beta-cesium lead bromide, -1% strain applied along the [100] axis by WC -> theoretical lowest direct band-gap energy E_dir 1.866 eV
Au2AgIn (I4/mmm), on the lattice of Au2CuIn by PBEsol -> theoretical band gap 0.0 eV
bcc gold by WC -> density of states within about 0.2 eV of the Fermi energy 0.283 states/eV per atom, average electron speed at the Fermi level 13.92 10⁵ m/s
PdPtOCl2 (C2/c) by PBEsol -> enthalpy of formation -0.4 eV/atom
C4N5S3 (P-1, triclinic), -1% strain applied along the [010] axis by LDA -> density of states within about 0.4 eV of the Fermi energy 0.188 states/eV per atom
MnCu2Ga (F-43m, cubic) by LDA -> theoretical band gap 0.0 eV
WMoS3Se, sheet, +2% uniaxial strain in its plane, at right angles to a shortest lattice vector, other dimensions held by HSE06 -> mean nearest-neighbour (NN) spacing 2.416 Å, thickness between the outermost atoms 3.234 Å, minimum first-shell distance around W 2.397 Å, longest W–X distance (X = first-shell neighbor) 2.531 Å
Ca3MgC6 (Pm, monoclinic) by HSE06 -> theoretical band gap 1.8 eV
ScPd5As (P4/mmm, tetragonal) by MACE-MPA-0 (machine-learned potential) (remark: without LO-TO splitting) -> highest optical phonon frequency at Γ 213 1/cm
Cd3Pb4S3Se4 (R3m, rhombohedral) by PBEsol -> atomic volume 24 Å3/atom
In2ZrC (P63/mmc, hexagonal) by LDA -> enthalpy of formation 0.7 eV/atom
Rb2SBr4 (I4/mmm), +1.5% shear strain between [100] and [001] by PBEsol+D3 -> harmonic average of the effective mass of holes over crystal directions 4.687 m_e, energy relative to the unstrained structure 0.167 meV per atom, shear stress 0.104 GPa
C20F18 (C2) by DSH -> theoretical lowest direct band-gap energy E_dir 6.642 eV
Ta2Re2STe7 (P3m1, trigonal) by r2SCAN -> net magnetization 0.2 μ_B/atom
Pb3ZnTe4 (P-43m, cubic) by PBEsol -> spectral reflectance at 589 nm 35.19 %, refractive index n (λ = 589 nm) 3.296, optical constant k at λ = 589 nm 1.374, refractive index n (λ = 193 nm) 1.042, optical constant k at λ = 193 nm 1.553
SnGeS3, sheet, +1% biaxial strain in its plane by PBEsol -> electron affinity χ 3.8 eV
ordered MnP0.25As0.75 (Pm, monoclinic), +2.4% strain applied along the [001] axis by r2SCAN -> density of states within about 0.2 eV of the Fermi energy 0.550 states/eV per atom, degree of spin polarisation around EF -10.83 %, highest spin moment of any atom 2.380 μB
CoPtCu6 (P-6m2, hexagonal) by PET-OMat-S (machine-learned potential) -> elastic stiffness c44 40.77 GPa, VRH Poisson's ratio 0.354, isotropic aggregate VP 4.520 km/s, vt (polycrystal) 2.146 km/s, elastic Debye temperature θD 311.1 K
NpS (neptunium monosulfide) (Pm-3m, cubic) by PBEsol -> density of states within about 0.2 eV of the Fermi energy 2.320 states/eV per atom, average electron speed at the Fermi level 1.698 10⁵ m/s, degree of spin polarisation around EF 83.29 %, Voigt–Reuss–Hill shear modulus 53.86 GPa, polycrystalline Young's modulus (Hill) 138.8 GPa, elastic stiffness c11 185.5 GPa
tetragonal yttrium niobate, at 1.5 gigapascals by PBEsol -> atomic volume 12 Å3/atom; vs experiment: YNbO4 (C2/c) at ambient pressure: volume 12.22 Å³/atom (diffraction)
simple cubic bismuth (Pm-3m, cubic) by HSE06 -> atomic volume 34 Å3/atom; vs experiment: Bi (R-3m): volume 35.38 Å³/atom (diffraction)
TaMn3Pd12 (P4/mmm, tetragonal) by r2SCAN -> atomic volume 15 Å3/atom
CrCo2Se4 (C2/m, monoclinic) by r2SCAN -> net magnetization 0.6 μ_B/atom
Pd2CuSn (Pmmm) by PBEsol -> density of states within about 0.4 eV of the Fermi energy 0.463 states/eV per atom, total-energy difference E − E_Pmma 3.18 meV per atom
C14H14N4O4 (P-1) by GAM -> theoretical band gap 1.6 eV
Ca6SnSiO2 (P4/mmm, tetragonal) by SevenNet-l3i5 (machine-learned potential) -> elastic stiffness c44 38.00 GPa, VRH Poisson's ratio 0.262, isotropic aggregate VP 5.818 km/s, vt (polycrystal) 3.306 km/s, elastic Debye temperature θD 391.1 K
YLuCu2Te4 (P2/m, monoclinic) by r2SCAN -> enthalpy of formation -1.0 eV/atom
Ti2FeNi9 (P4/mmm) by SOGGA (remark: doubtful: it includes the strain energy of another functional's geometry) -> enthalpy of formation -0.3 eV/atom
YFe2Ge2 (I4/mmm, tetragonal) by LDA (VWN) -> net magnetization 0.1 μ_B/atom
TiBi2 (Pnma, orthorhombic) by r2SCAN -> ρ 10.38 g/cm³, mean nearest-neighbour (NN) spacing 2.963 Å, a-axis lattice constant 7.676 Å, unit-cell parameter b 4.039 Å, c-axis length 9.615 Å, mean distance between the titanium site and the 9 closest atoms 3.084 Å
CsNa2Cl3 (P-3m1, trigonal) by PBEsol -> electron effective mass m* 0.41 m_e
PbFCl-type BaFCl by PET-MAD-S 1.6 (machine-learned potential) -> atomic volume 23 Å3/atom; vs experiment: volume 23.25 Å³/atom (diffraction)